[HSE06] Ca2PbZrO6 (space group R3, no. 146): calculated band gap = 4.00 eV
[r2SCAN] K4CaF6 (space group R-3c, no. 167): calculated band gap = 7.08 eV
[HSE06] Ca3Mn2W2O12 (space group P1, no. 1): calculated band gap = 2.64 eV
[HSE06] Rb2PbHg2Te4 (space group C2/m, no. 12): calculated band gap = 1.11 eV
[HSE06] Rb4Ce3BiS8 (space group R-3m): calculated band gap = 3.18 eV
[HSE06] FrTl3Cl8 (space group P-3m1): calculated band gap = 2.99 eV
[HSE06] Li3TcH6 (space group Pnnm, no. 58): calculated band gap = 0.00 eV
[r2SCAN] ScCrMn (space group I212121): calculated band gap = 0.00 eV
[HSE06] Sr2GaNbO6 (space group C2/m, no. 12): calculated band gap = 4.96 eV [measured: Sr2GaNbO6 (I4/m): band gap 3.8 eV (powder, diffuse reflectance)]
[r2SCAN] RhAl5 (space group I4/mcm): calculated band gap = 0.00 eV
[HSE06] Na3OsO4(OH)2 (space group P21/m): calculated band gap = 2.20 eV
[HSE06] Ag2TiF6 (space group P-31m): calculated band gap = 4.51 eV